Simulation summary

PET-OMat-S (machine-learned potential) run on GaAl3N4 (Cm), Cm order finished: total energy minus that of the Pm configuration in which 38% of pairs are unlike = 0.912 meV per atom
PBE0@PBE run on monoclinic Ga4AlAs5 (#8), +2% strain applied along the [010] axis finished: calculated lowest direct band-gap energy E_dir = 1.482 eV [measured: Al0.2Ga0.8As (alloy, F-43m): band gap = 1.7 eV (film, host layers of quantum well solar cell)]
PW91 run on orthorhombic Zr3TiN2 (#74), Ima2 ordering finished: DOS within ~0.4 eV of EF = 0.538 states/eV per atom
DFT-PBEsol run on MnP-type NiSi (#62), P = 4 GPa finished: maximum first-shell bond length around nickel = 2.643 Å, volume strain εV = -2.057 %
HSEsol run on rhombohedral Ge3Si7 (#160), biaxially strained by +1.6% in the (010) plane finished: calculated energy band gap = 0.81 eV [measured: Si0.70Ge0.30 (alloy, amorphous): optical gap = 1.5 eV (film, hydrogenated (a-Si1-xGex:H))]
PET-MAD-S 1.6 (machine-learned potential) run on Ga3AlN4 (Cm), Cm order with 42% unlike pairs finished: total energy minus that of the Cm configuration in which 33% of pairs are unlike = -1.128 meV per atom
DFT-r2SCAN run on tetragonal Ga3P2As (#119), fixed In3P2As cell finished: bulk modulus K = 21 GPa
DFT-PBE run on orthorhombic Zn3PBi (#25), biaxially strained by +2.4% in the (001) plane finished: cell volume per atom = 23.2 Å3/atom
PET-OMat-S (machine-learned potential) run on zinc-blende HgSe (F-43m) finished: cell volume per atom = 30.8 Å3/atom [measured: volume = 27.98 Å³/atom (diffraction)]
DFT-PBE run on trigonal InGa2P3 (#156), biaxially strained by -1.2% in the (11-20) plane finished: lowest optical phonon frequency at Γ (imaginary shown as negative) = 55.37 cm⁻¹
optB88-vdW run on cubic perovskite PbSnO3 (Pm-3m) finished: Hill shear modulus = 85.69 GPa, E_VRH = 217.5 GPa, elastic modulus C11 = 285.2 GPa, elastic modulus C12 = 93.13 GPa, elastic modulus C44 = 79.43 GPa
MACE-MPA-0 (machine-learned potential) run on cubic Pb2ZrNbO6 (#225), +1.5% [110]/[001] shear strain finished: elastic strain energy = -19.12 meV per atom, shear component of the stress tensor = 0.326 GPa